Calculated properties

Crystal	Symmetry	Case	measured	Theory	Remark	Result
cubic barium titanate	#221	uniaxially strained by +1% along [110]	unstrained BaTiO3 (Pm-3m): band gap 3.41 eV (thermal gap from high-temperature equilibrium conductivity (above 600 C), conductivity minimum vs PO2)	vdW-DF-cx	-	theoretical smallest direct gap 1.855 eV
rhombohedral Sb2Se2Te	#166	+2% (0001) biaxial strain	-	PET-OMat-S+D3(BJ) (machine-learned potential)	-	lowest zone-center optical phonon frequency (negative if imaginary) 63.62 cm⁻¹
La2YAl3O9	P-3m1	+0.8% uniaxial strain along [11-20]	-	r2SCAN	-	⟨ε_⊥⟩ -0.168 %
orthorhombic Ga3AlN2P2	#35	+1.2% (001) biaxial strain	-	PBEsol+D3(BJ)	-	average volume per atom 15.3 Å³ per atom
tetragonal TaNbCN	#123	+1.2% (100) biaxial strain	-	BLYP	-	average volume per atom 11.7 Å³ per atom
monoclinic Y3Sc2In3N8	#8	under biaxial strain of +3% in the (010) plane, other dimensions fixed	-	PBEsol	-	E(ε) − E(0) 28.53 meV per atom; half-trace of the in-plane stress tensor (compression negative) 11.28 GPa
orthorhombic TaTi2RuO8	#47	-	-	PET-OMat-S (machine-learned potential)	-	average volume per atom 11.1 Å³ per atom
rhombohedral CdZn3SSe3	#160	+2% uniaxial deformation along [1-100], cell otherwise fixed	-	r2SCAN	-	average electron effective mass 0.13 m0
Ni3Pb2S2	R-3m	+2% biaxial strain in the (0001) plane	unstrained Ni3Pb2S2 (R-3m): volume 17.51 Å³/atom (diffraction)	PET-OMat-S (machine-learned potential)	-	average volume per atom 18.7 Å³ per atom
YGe2SbTe5	P3m1	-	-	HSEsol	-	theoretical energy gap 0.76 eV
sulvanite-type copper vanadium selenide	-	-	-	r2SCAN	-	theoretical smallest direct gap 1.346 eV
YVO3	Imma	-	-	PBE	-	total magnetic moment per atom 0.40 Bohr magnetons per atom
trigonal MgCdS2	#156	+1% uniaxial deformation along [1-100], cell otherwise fixed	-	PBE	-	E(ε) − E(0) 0.458 meV per atom; applied uniaxial stress (σ > 0 for tension) 0.800 GPa
cubic lanthanum ditelluride	#205	-	-	rVV10	doubtful	near-Fermi-level density of states (DOS, window half-width ≈ 0.4 eV) 0.860 states/eV per atom
rhombohedral zinc silicon nitride	#160	-	-	PBE	doubtful	average high-frequency dielectric constant 6.368
NaTl-type LiCd	Fd-3m	-	-	PBE	-	average volume per atom 18.9 Å³ per atom
orthorhombic Mg3Hf2O7	#36	+3% (001) biaxial strain	-	MACE-MPA-0 (machine-learned potential)	-	E(ε) − E(0) 17.80 meV per atom; half-trace of the in-plane stress tensor (compression negative) 8.003 GPa
tetragonal Ag2InGaSe4	#82	-2.4% (110) biaxial strain	-	PBEsol	-	E(ε) − E(0) 7.922 meV per atom; half-trace of the in-plane stress tensor (compression negative) -1.982 GPa
tetragonal CdHgTe2	#115	-1% (100) biaxial strain	-	PBEsol	-	average volume per atom 34.1 Å³ per atom
xenotime yttrium phosphate	#141	-	optical gap 8.55 eV (powder, 7 K, exciton peak in VUV luminescence excitation spectrum)	HSE06@PBE	-	theoretical smallest direct gap 7.856 eV
monoclinic Pb4BeS4Se	#8	-	-	PBE	-	E_f -0.56 eV atom⁻¹
monoclinic Ge3Si3C	#8	uniaxially strained by -1% along [001]	-	PBEsol	-	near-Fermi-level density of states (DOS, window half-width ≈ 0.4 eV) 0.075 states/eV per atom
tetragonal vanadium dioxide	#87	pressure: 15 GPa	-	PBE	doubtful: the average over energy may be far from the value at the Fermi level itself, and can even change the other way	near-Fermi-level density of states (DOS, window half-width ≈ 0.4 eV) 0.443 states/eV per atom; electron spin polarization in an energy window around E_F 74.90 %
tetragonal CsLaAu4O8	#82	-	-	PBE+D3	doubtful: it includes the strain energy of another functional's geometry	E_f -0.96 eV atom⁻¹
trigonal VMoC	#156	-0.5% (11-20) biaxial strain	-	rev-vdW-DF2	-	near-Fermi-level density of states (DOS, window half-width ≈ 0.2 eV) 0.490 states/eV per atom; mean magnitude of the group velocity on the Fermi surface 4.613 10⁵ m/s; E(ε) − E(0) 0.981 meV per atom; half-trace of the in-plane stress tensor (compression negative) -2.799 GPa
orthorhombic TaNbP2	#25	-	-	PET-MAD-S 1.6 (machine-learned potential)	-	E_f -1.06 eV atom⁻¹
double perovskite Ba2CaOsO6	-	-	-	revTPSS	not the ground state	near-Fermi-level density of states (DOS, window half-width ≈ 0.2 eV) 0.457 states/eV per atom; electron spin polarization in an energy window around E_F 84.46 %; maximum spin magnetic moment on a single atom 1.283 Bohr magnetons
Zr3Si3N8	R3	+1.2% biaxial strain in the (0001) plane	-	r2SCAN	-	strain perpendicular to the (0001) plane -0.642 %
cubic CsRbZrCl6	#216	-	-	SevenNet-0 (machine-learned potential)	-	lowest zone-center optical phonon frequency (negative if imaginary) 11.44 cm⁻¹
MgZn3SSe2Te	Pm	-	-	PBE	-	theoretical energy gap 0.61 eV
beta-GaS	P63/mmc	+3% biaxial strain in the (0001) plane	unstrained GaS (P63/mmc): volume 21.57 Å³/atom (diffraction)	PET-OMAD-S+D3(BJ) (machine-learned potential)	-	average volume per atom 21.2 Å³ per atom
trigonal ScInAlN3	#156	-1% (0001) biaxial strain	-	PBEsol	-	E(ε) − E(0) 3.541 meV per atom; half-trace of the in-plane stress tensor (compression negative) -5.140 GPa